Calculated properties

Task: estimate the PW91 result for the (11-20) surface of AuAg [R-3m] (4.4 Å film).
Answer: computed band gap 0.00 eV

Q: What does PBE+D3 give for Na6AsPS8 [No. 81]?
A: The hole effective mass (harmonic mean over directions) is 0.991 m0.

Q: What does DFT-PBE give for a (110) thin film of MoNiSi (≈10-Å-thick layer with the outermost Mo substituted by Nb, indices in the ordered crystal's lattice basis)?
A: The vacuum work function is 4.40 eV.

Task: estimate the DFT-PBEsol result for a (100) film of Zr4PtZn (about 11 Å thick ({001} on the underlying tetragonal axes), with Hf for the outermost Zr).
Answer: vacuum work function 3.96 eV

Q: What does DFT-PBE give for HfZrSe4(11-20) [No. 166] (thickness t = 10.0 Å)?
A: The electronic DOS in a window of about ±0.2 eV centered on the Fermi energy is 0.142 states/eV per atom.

Task: estimate the DFT (r2SCAN) result for Sn3O4 [No. 135].
Answer: ΔE_f -1.57 eV/atom

Task: estimate the r2SCAN+rVV10 result for a neutral C-on-S antisite in CoC2N2S2 [C2/m] (28-atom cell).
Answer: total spin magnetic moment of the cell 4 μ_B and largest local magnetic moment (spin contribution) 1.325 μ_B

Q: What does DFT (LDA) give for Cd3InGaGeO8 [No. 8] (remark: doubtful)?
A: The hole effective mass (harmonic mean over directions) is 0.998 m0.

Task: estimate the DFT-PBEsol result for BaSrCa8 [No. 83].
Answer: average volume per atom 43.3 Å^3/atom

Task: estimate the DFT-PBE result for the (110) surface of TiNbRu2 [Fm-3m] (4.4 Å film).
Answer: vacuum work function 4.27 eV

Q: What does HSE06@PBE give for the (100) surface of HfO2 [Pca21] (7.8 Å film)?
A: The computed smallest direct gap is 5.928 eV.
Measurements on bulk HfO2 (monoclinic, P21/c) find a smallest direct gap of 5.61 eV (powder, 300 K, diffuse reflectance).

Task: estimate the PW91 result for wurtzite CdS(11-20) (thickness t = 4.2 Å) (remark: doubtful: it includes the strain energy of another functional's geometry).
Answer: specific surface energy 0.29 J m⁻²

Task: estimate the DFT-PBE result for the Si_Sn^0 defect in Si2GeSn [No. 115] (periodic cell with 32 atoms).
Answer: computed maximum gap around the Fermi energy 0.256 eV and computed HOMO-LUMO energy gap ΔE_HL 0.256 eV

Q: What does PET-OMAD-S (machine-learned potential) give for the V_Si^0 defect (site 1 of 3) in GeSi7 [No. 146] (32-atom cell, Si-rich growth conditions)?
A: The defect formation energy is 1.38 eV.

Task: estimate the AM05 result for the V_Te^0 defect in Cd2SeTe [No. 160] (28-atom supercell under -1.2% (0001) biaxial strain ({111} of the parent cubic lattice), pure-element chemical potentials) (remark: doubtful: it includes the strain energy of another functional's geometry).
Answer: defect formation energy 2.24 eV

Q: What does PET-OMat-S (machine-learned potential) give for the (11-20) surface of RuPdSi4 [R-3m] (6.1 Å film)?
A: The specific surface energy is 1.14 J m⁻².

Q: What does DFT-PBEsol give for Hf4PdCd(100) [No. 12] (thickness t = 5.9 Å)?
A: The electronic DOS in a window of about ±0.2 eV centered on the Fermi energy is 2.082 states/eV per atom.

Q: What does DFT (LDA) give for a 2D slab of Mo2S3Se [No. 10] (2-layer) (remark: doubtful)?
A: The average electron effective mass is 0.76 m0.

Task: estimate the DFT-PBEsol result for the (010) surface of Mg2SiO4 [Pbam] (4.4 Å film).
Answer: E_vac − E_VBM 5.17 eV

Q: What does DFT (LDA) give for a 2D slab of Sn3SSe5 [No. 8] (4-layer) (remark: doubtful)?
A: The E_vac − E_CBM is 5.49 eV.

Q: What does DFT (LDA) give for CdMgS2(11-20) [No. 156] (thickness t = 6.1 Å)?
A: The E_vac − E_CBM is 4.02 eV.

Task: estimate the WC result for the W_Ti defect in TiNbC2 [No. 166] (site fraction 1/7) (remark: doubtful: it includes the strain energy of another functional's geometry).
Answer: substitution energy 1.85 eV

Q: What does DFT-PBE give for the (110) surface of LiBeIrCu [F-43m] (9.8 Å film) (remark: doubtful: it includes the strain energy of another functional's geometry)?
A: The specific surface energy is 1.34 J m⁻².

Task: estimate the rev-vdW-DF2 result for a 2D slab of Hf3Se5S [No. 157] (2-layer).
Answer: E_vac − E_VBM 5.83 eV

Q: What does AM05 give for Ru substituting for Co (site 2 of 2) in Co3NiSi8 [Cmmm] (1 in 6) (remark: doubtful: it includes the strain energy of another functional's geometry)?
A: The substitution energy is 1.05 eV.

Task: estimate the DFT-PBEsol result for the In_Sc^0 defect in ScInN2 [No. 187] (periodic cell with 32 atoms).
Answer: average outward movement of the atoms coordinating the defect site 0.041 angstrom and greatest distance moved by any host atom 0.048 angstrom

Task: estimate the DFT-PBEsol result for SrWO4 [No. 15] (remark: doubtful: it relaxed to a cell whose proportions differ from the given one's by over 8%).
Answer: computed maximum gap around the Fermi energy 4.342 eV and computed HOMO-LUMO energy gap ΔE_HL 4.342 eV

Task: estimate the DFT-PBE result for YAlO3 [No. 155].
Answer: elastic tensor component C44 69.03 GPa, maximum zone-centre vibrational frequency of the computational cell 679.5 cm⁻¹, Poisson's ratio (Voigt–Reuss–Hill average) 0.312, polycrystalline P-wave velocity 7.594 km/s, v_t (polycrystal) 3.972 km/s and Debye temperature Θ_D from the average sound velocity 583.8 K
In the lab, YAlO3 (perovskite structure, Pnma) shows a longitudinal speed of sound of 8.12 km/s (polycrystal) and a transverse speed of sound of 4.57 km/s (polycrystal).

Q: What does PET-MAD-S 1.6 (machine-learned potential) give for TaNbCN [No. 25]?
A: The VRH shear modulus G is 161.2 GPa, the isotropic Young's modulus in the Voigt–Reuss–Hill (VRH) scheme is 400.2 GPa and the Poisson's ratio (Voigt–Reuss–Hill average) is 0.241.

Task: estimate the AM05 result for MnP-type PtGe(001) (thickness t = 12.1 Å).
Answer: electronic DOS in a window of about ±0.2 eV centered on the Fermi energy 0.345 states/eV per atom

Q: What does DFT-PBEsol give for a neutral Al vacancy (site 1 of 3) in ScAl3O6 [R3] (40-atom cell, from the pure elements)?
A: The defect formation energy is 12.22 eV.

Q: What does HSE06@PBE give for LaYO3 [No. 156]?
A: The computed smallest direct gap is 6.363 eV.